First-principles data

chalcopyrite CGSe (space group I-42d) / PBEsol / volume 22 Å³/atom [expt.: volume = 21.76 Å³/atom (293 K, diffraction)]
tetragonal GaIn₂Zr₃ (space group P4/mmm) / PBEsol / volume 20 Å³/atom
tetragonal Cu₂SrO₂ (space group I4₁/amd), +0.5% isotropic strain within the (001) plane / r2SCAN / volume 15 Å³/atom
hexagonal Mo₂PtNbS₈ (space group P-6m2) / HSE06+D3(BJ) / volume 17 Å³/atom
EuGe2-type barium silicide, -0.75% isotropic strain within the (0001) plane / HSEsol / volume 24 Å³/atom [expt.: unstrained BaSi2 (P-3m1): volume = 25.20 Å³/atom (diffraction)]
rhombohedral Sn₆Si₃Ge (space group R3m) / PBEsol / volume 29 Å³/atom
orthorhombic ZnAsS (space group Pmn2₁) / BEEF-vdW (remark: doubtful: it relaxed to a cell whose proportions differ from the given one's by over 8%) / volume 21 Å³/atom
hexagonal Zn₃Ni₂Ti₃ (space group P-62m) / r²SCAN+rVV10 / volume 14 Å³/atom
orthorhombic AgTi (space group Pmma) / MACE-MPA-0 (machine-learned potential) / volume 17 Å³/atom [expt.: AgTi (P4/mmm): volume = 17.17 Å³/atom (diffraction)]
orthorhombic Mo₃WTe₈ (space group Imm2), -1.5% isotropic strain within the (010) plane / rVV10 / volume 26 Å³/atom
orthorhombic Al₂Ru (space group Fddd) / r²SCAN+SOC / volume 14 Å³/atom
orthorhombic PtWNb₂ (space group Immm) / PBEsol / volume 16 Å³/atom
orthorhombic Cs₂GeP₂ (space group Ibam), -3.6% isotropic strain within the (100) plane / r2SCAN / volume 33 Å³/atom
CdLa3Y2 (space group P4/mmm) / PBEsol / volume 32 Å³/atom
27R-carborundum, uniaxial strain ε = +3% along [1-100] / MEAM (force field) / volume 11 Å³/atom [expt.: unstrained SiC (27-layer polytype, R3m): volume = 10.34 Å³/atom (diffraction)]
tetragonal CuSrBaO₂Se (space group I4/mmm), +0.5% isotropic strain within the (001) plane / r²SCAN+SOC / volume 19 Å³/atom
CdTe (cadmium(II) telluride), +1% isotropic strain within the (111) plane / vdW-DF2 / volume 40 Å³/atom [expt.: unstrained CdTe (F-43m): volume = 34.01 Å³/atom (diffraction)]
orthorhombic Ni₈V₃Nb (space group Immm), +0.5% isotropic strain within the (001) plane / r2SCAN / volume 12 Å³/atom
tetragonal AlCu₂Sc₃ (space group P4/mmm) / r2SCAN / volume 18 Å³/atom
tetragonal Al₂GaPAs₂ (space group I-4m2), uniaxial strain ε = -2% along [001] / r2SCAN / volume 22 Å³/atom
orthorhombic WNb (space group Cmmm), external pressure of 2.5 GPa / PBEsol / volume 16 Å³/atom
monoclinic Pb₆S₅ (space group C2/m), +2% isotropic strain within the (001) plane / r2SCAN / volume 28 Å³/atom
monoclinic CaSrO₄ (space group C2) / r2SCAN / volume 14 Å³/atom
rhombohedral InAlPdBa (space group R3m) / HSE06 / volume 27 Å³/atom
tetragonal GaZrSc₂ (space group P4/mmm) / SevenNet-l3i5 (machine-learned potential) / volume 22 Å³/atom
tetragonal In₂TaTi₃ (space group P4/mmm), external pressure of 2.5 GPa / r2SCAN / volume 18 Å³/atom
half-Heusler PtScSb / PBEsol / volume 21 Å³/atom
tetragonal In₄GeSb₂Se (space group I-42m) / HSE06 / volume 32 Å³/atom
orthorhombic Ga₂Fe₂RhCo₃ (space group Fmmm) / r²SCAN+rVV10 / volume 12 Å³/atom
Pb2FeWO6 (space group Fm-3m) / PBEsol / volume 13 Å³/atom
tetragonal AlIr₂VY (space group I-4m2) / PBEsol / volume 18 Å³/atom
rhombohedral ZnMgSSe (space group R3m), external pressure of 1 GPa / LDA / volume 22 Å³/atom